DFT results

According to PET-OMAD-S (machine-learned potential), SiGe2N4 in Imma, orthorhombic has a cell volume per atom of 9 Å³ per atom. According to LAK, ferroelectric LiNbO3 in R3c has a cell volume per atom of 11 Å³ per atom. Experiment gives it a volume of 10.61 Å³/atom (293 K, diffraction). At the PBE level, a (100) slab of ordered Cs0.5Rb0.5O in Imm2, orthorhombic (4.2-Å-thick slab) shows an E_vac − E_VBM of 1.9 eV. According to PBEsol, a sheet of HAlO2 has an E_vac − E_VBM of 5.7 eV. At the PBE level, a neutral Si-on-Co antisite in Co2SiO4 in Fd-3m (28-atom cell, from the pure elements) (remark: doubtful) shows a formation enthalpy of -1.6 eV. According to SCAN, cadmium replacing gallium (CdGa) (site 4 of 4) in a sheet of ordered GaSe0.75S0.25 (1 out of 16) (remark: doubtful: it includes the strain energy of another functional's geometry) has a ΔE_sub of 1.3 eV. At the PBE level, a neutral arsenic vacancy defect (VAs) in GaAlNAs in R3m, rhombohedral (28-atom supercell, referenced to the pure elements) (remark: doubtful: it includes the strain energy of another functional's geometry) shows a formation enthalpy of -1.4 eV. According to PBEsol, nitrogen replacing carbon (NC) (site 3 of 5) in ordered Hf0.875Zr0.125C in C2/m, monoclinic (12.5% N substitution) has a density of states within about 0.4 eV of the Fermi energy of 0.154 states/eV per atom.